{"formula": "VZr2CN2", "sg": "P-3m1", "xc": "SevenNet-0 (machine-learned potential)", "V/N [Å^3/atom]": 11}
{"formula": "Zn5CuO6", "sg": "Cm", "xc": "BLYP", "remark": "doubtful", "V/N [Å^3/atom]": 13}
{"formula": "AlP", "sg": "P-6m2", "xc": "PET-OMat-S (machine-learned potential)", "V/N [Å^3/atom]": 17}
{"formula": "zinc-blende CdTe", "sg": "F-43m", "case": "-1.6% uniaxial strain along [001]", "xc": "Stillinger-Weber (force field)", "V/N [Å^3/atom]": 34, "observed": "unstrained CdTe (F-43m): volume 34.01 Å³/atom (diffraction)"}
{"formula": "Au2In", "sg": "I4/mmm", "xc": "PBEsol+D3(BJ)", "V/N [Å^3/atom]": 18}
{"formula": "Sc2YN3", "sg": "Immm", "xc": "DFT (PBEsol)", "V/N [Å^3/atom]": 12}
{"formula": "Ni2Pd3Co", "sg": "Amm2", "case": "+2% biaxial strain in the (001) plane", "xc": "MACE-MPA-0 (machine-learned potential)", "V/N [Å^3/atom]": 14}
{"formula": "GaInScN3", "sg": "Imm2", "case": "+1.2% biaxial strain in the (001) plane", "xc": "DFT (PBEsol)", "V/N [Å^3/atom]": 14}
{"formula": "ordered PbZr0.5Ti0.5O3", "sg": "R3m", "xc": "DFT (PBEsol)", "V/N [Å^3/atom]": 13}
{"formula": "HfTi3O8", "sg": "C2/m", "case": "+1.6% uniaxial strain along [001]", "xc": "GFN1-xTB (tight binding)", "V/N [Å^3/atom]": 10}
{"formula": "ordered Sn1.5Ge0.5SiN4", "sg": "Pm", "case": "+1.6% biaxial strain in the (010) plane", "xc": "SevenNet-0 (machine-learned potential)", "V/N [Å^3/atom]": 14}
{"formula": "SnTi5P6", "sg": "C2/m", "xc": "DFT (PBE)", "V/N [Å^3/atom]": 17}